[PBEsol+SOC] Rb2MnF5 in P4/mmm: largest local magnetic moment (spin contribution) = 3.569 μ_B, magnitude of the largest atomic orbital magnetic moment = 0.032 μ_B [experimental value: ordered moment 3.3 μB (for Mn, neutron powder diffraction)]
[DFT (r2SCAN)] SrTa2O6 in Pnma, Re substituting for Ta, 1 in 8 (remark: doubtful: differences from other cells or methods may come from unequal k-meshes, smearings or other settings): largest local magnetic moment (spin contribution) = 1.032 μ_B
[mTASK] europium hydride bromide (EuHBr) in P4/nmm: largest local magnetic moment (spin contribution) = 6.782 μ_B
[r2SCAN+rVV10] CrAlF6(11-20) in R-3, 12.4 Å film: largest local magnetic moment (spin contribution) = 2.545 μ_B
[DFT (r2SCAN)] LaVO3 in Pnma (remark: not the ground state): largest local magnetic moment (spin contribution) = 1.592 μ_B [experimental value: ordered moment 1.2 μB (for V)]
[DFT (r2SCAN)] Sr2CuB2O6 in P21/c: largest local magnetic moment (spin contribution) = 0.663 μ_B
[DFT (r2SCAN)] BiNiF6 in R-3, Pb substituting for Bi, 1 in 4: largest local magnetic moment (spin contribution) = 1.245 μ_B
[r2SCAN+rVV10] Tl2ReCl2Br4 in C2/m, (110) surface, 11.5 Å film (remark: not the ground state): largest local magnetic moment (spin contribution) = 2.013 μ_B
[MGGAC] Mn2Ta2O7 in C2/m (remark: not the ground state): largest local magnetic moment (spin contribution) = 4.575 μ_B
[HSE12s] inverse trirutile WV2O6(100), 7.0 Å film (remark: doubtful: the run may have ended in a false, metastable or unconverged electronic or spin state): largest local magnetic moment (spin contribution) = 1.629 μ_B
[DFT (r2SCAN)] gadolinium sesquioxide (Gd2O3), (11-20)-oriented slab, about 7 Å thick, with La for the outermost Gd: largest local magnetic moment (spin contribution) = 6.913 μ_B
[hybrid DFT (HSE06)] beta-YPS, W_Y, 1 in 6 (remark: doubtful): largest local magnetic moment (spin contribution) = 1.766 μ_B
[DFT (PBEsol)] La3Mn2Sb3O14 in R-3m: largest local magnetic moment (spin contribution) = 4.218 μ_B
[r2SCAN+D3(BJ)] SnBi11Se9O12 in Amm2 (remark: doubtful): largest local magnetic moment (spin contribution) = 0.000 μ_B
[SCAN+rVV10] copper(II) hexafluorozirconate (CuZrF6) in C2/m, (001) slab, 12.4 Å film: largest local magnetic moment (spin contribution) = 0.841 μ_B
[DFT (PBEsol)] TiVCoAl(110) in F-43m, 10.5 Å film: largest local magnetic moment (spin contribution) = 2.056 μ_B
[TM] VNbW2O10 in P4mm: largest local magnetic moment (spin contribution) = 0.802 μ_B
[HISS] FeCoZn(100) in I4mm, 11.4 Å film (remark: doubtful: the cells may be in different spin or electronic states, so their differences needn't come from the stated change): largest local magnetic moment (spin contribution) = 3.357 μ_B
[DFT (r2SCAN)] Rb2OsF6 in P-3m1: largest local magnetic moment (spin contribution) = 1.196 μ_B
[DFT (r2SCAN)] Ra2FeTaO6 in Fm-3m (remark: not the ground state): largest local magnetic moment (spin contribution) = 4.097 μ_B
[DFT (r2SCAN)] MgVO3 in Cmcm: largest local magnetic moment (spin contribution) = 0.789 μ_B
[hybrid DFT (HSE06)] CoPtNi2 in I-4m2: largest local magnetic moment (spin contribution) = 2.278 μ_B
[DD-PBE0] m-zirconium(IV) oxide, W_Zr, 1 in 8 (remark: doubtful: differences from other cells or methods may come from unequal k-meshes, smearings or other settings): largest local magnetic moment (spin contribution) = 1.074 μ_B
[hybrid DFT (HSE06)] LiNbO3-type MgTiO3 in R3c, Ru substituting for Ti, 1 in 8 (remark: doubtful: differences from other cells or methods may come from unequal k-meshes, smearings or other settings): largest local magnetic moment (spin contribution) = 1.577 μ_B